Computed values

| crystal | space group | system | measured | functional | remark | result |
|---|---|---|---|---|---|---|
| Ca₂SbCl | #156 | - | - | PBEsol | - | frequency of the lowest Γ-point optical mode (negative values denote imaginary frequencies) 75.17 cm-1; mean clamped-ion dielectric constant 5.674; long-wavelength refractive index n∞ averaged over polarisation directions 2.382 |
| RhAg₂Cu₂Al₅ | #8 | sheared by +1.5% between the [001] and [010] axes | - | PBE | - | DOS within ~0.2 eV of EF 0.262 states/eV per atom; E_strained − E_unstrained 0.520 meV atom⁻¹; shear stress 0.699 GPa |
| WSSe | - | freestanding sheet, uniaxially strained by +1.5% along a shortest lattice vector | - | Stillinger-Weber (force field) | - | E_strained − E_unstrained 2.514 meV atom⁻¹; in-plane uniaxial stress (+ tensile, − compressive) 1.782 N/m |
| BaMn₂SnO₆ | #123 | - | - | LDA | - | net magnetic moment μ 0.59 Bohr magnetons per atom |
| ordered Ge₀.₇₅Si₀.₂₅ | #12 | (001) plane strained biaxially by -1% | - | PET-MAD-S 1.6 (machine-learned potential) | - | E_strained − E_unstrained 1.804 meV atom⁻¹; ⟨σ∥⟩ (tension positive) -1.377 GPa |
| ordered Si₀.₅Ge₂.₅N₄ | #6 | (001) plane strained biaxially by -1.2% | - | LDA | - | electron effective mass 0.31 m_e |
| ordered AlSe₀.₅S₀.₅ | #187 | (0001) plane strained biaxially by +1.5% | - | PBE+D3(BJ) | - | atomic volume 23.4 Å3/atom |
| K₅CuS₃ | #189 | - | - | PBEsol+D3(BJ) | - | calculated Eg^dir 0.636 eV |
| MgPbZnS₃ | #44 | - | - | PBE | - | maximum first-shell bond length around magnesium 2.871 Å |
| WMo6C7 | Cm | -2% biaxial strain in the (100) plane | - | PBE | - | maximum first-shell bond length around tungsten 2.216 Å; out-of-plane strain normal to (100) 1.051 % |
| TiMoN₂ | #187 | - | - | MACE-MPA-0 (machine-learned potential) | without LO-TO splitting | highest-frequency Γ mode without LO–TO splitting 470 cm-1 |
| WC-type niobium mononitride | - | at a pressure of 6 GPa | NbN (Fm-3m): plasma energy 7.17 eV (film, 295 K, Drude-Lorentz fit to published optical spectra) | PBEsol | - | DOS within ~0.2 eV of EF 0.119 states/eV per atom; Drude plasma energy ħω_p averaged over directions 1.747 eV; product of resistivity and electron mean free path, averaged over directions 53.31 10⁻¹⁶ Ω m²; basal-plane ρλ 47.87 10⁻¹⁶ Ω m²; ρ0 × λ (∥ c) 68.99 10⁻¹⁶ Ω m² |
| titania | #154 | (0001) plane strained biaxially by +1.6%, remaining dimensions unchanged | - | PBEsol | - | frequency of the lowest Γ-point optical mode (negative values denote imaginary frequencies) 73.80 cm-1 |
| LaLuAl₂O₆ | #51 | Pmma atomic arrangement with 67% mixed pairs | - | PBE | - | energy relative to the Imm2 ordering 12.05 meV atom⁻¹ |
| ordered W₀.₅Mo₀.₅Te₂ | - | freestanding sheet | - | r2SCAN+rVV10 | - | calculated Eg 1.16 eV |
| ordered Nb₀.₂₅Ta₀.₇₅ | #65 | lattice fixed to that of NbW₃ | - | LDA+SOC | - | calculated Eg 0.00 eV |
| ZrWC₂ | #187 | (0001) plane strained biaxially by +2.4% | - | LDA | - | calculated Eg 0.00 eV |
| Ge₂BiSb₃Se₈ | #160 | - | - | rev-vdW-DF2 | - | density ρ 6.103 g cm⁻³; average nearest-neighbor distance ⟨dNN⟩ 2.808 Å; length of lattice vector a 4.043 Å; cell length c 77.92 Å; average Se-site bond length (first coordination sphere) 2.921 Å |
| AgAu₂N | #123 | (001) plane strained biaxially by -1% | - | PET-OMat-S (machine-learned potential) | - | atomic volume 20.1 Å3/atom |
| Ge7Si3 | R3m | -3% biaxial strain in the (0001) plane | - | GFN1-xTB (tight binding) | - | atomic volume 22.6 Å3/atom |
| germanium | - | - | shear modulus 54.8 GPa, Young's modulus 138 GPa, Poisson's ratio 0.278 (close to -s12/s11, cube-axis value), Vickers hardness 8 GPa, longitudinal speed of sound 5.41 km/s | PET-MAD-S 1.6 (machine-learned potential) | - | VRH shear modulus G 35.94 GPa; Young's modulus (Voigt–Reuss–Hill average) 89.88 GPa; energy relative to the lonsdaleite phase -18.26 meV atom⁻¹; Poisson's ratio (Voigt–Reuss–Hill average) 0.250; HV (empirical estimate) 5.427 GPa; longitudinal wave speed cL in a polycrystal 4.538 km s⁻¹ |
| Bi₂Sb₄SeTe₈ | #8 | - | - | PBE+D3(BJ) | - | atomic volume 31.6 Å3/atom |
| InBSb₂ | #160 | at a pressure of 1.5 GPa | - | optB88-vdW | - | DOS within ~0.2 eV of EF 0.203 states/eV per atom |
| cinnabar (mercuric sulfide) | #154 | (0001) plane strained biaxially by -3% | unstrained HgS (α (cinnabar, hexagonal), P3121): band gap 2.0 eV | GW (G₀W₀@PBE) | - | calculated Eg 1.65 eV |
| In3As2Sb | P3m1 | - | - | PBE | - | E_f -0.20 eV atom⁻¹ |
| ordered MoS₁.₅Se₀.₅ | #164 | (0001) plane strained biaxially by +3%, remaining dimensions unchanged | - | MACE-MPA-0+D3(BJ) (machine-learned potential) | - | E_strained − E_unstrained 31.27 meV atom⁻¹; ⟨σ∥⟩ (tension positive) 8.272 GPa |
| GdYP₂ | #166 | - | - | PBE | - | atomic volume 23.2 Å3/atom |
| Li7VO6 | R3 | - | - | PBEsol | - | bulk modulus B0 100 GPa |
| Zr₂HfCN₂ | #156 | - | - | PBE | doubtful: it includes the strain energy of another functional's geometry | E_f -1.51 eV atom⁻¹ |
| bismuth telluride chloride | #186 | - | - | LDA | without LO-TO splitting | highest-frequency Γ mode without LO–TO splitting 200 cm-1 |
| Ni4AlGe | Pmc21 | - | - | PBE | - | atomic volume 11.7 Å3/atom |
| lanthanum lutetium oxide | #156 | - | LaLuO3 (perovskite, Pnma): optical gap 5.6 eV | PBE0@PBE | - | calculated Eg 6.72 eV |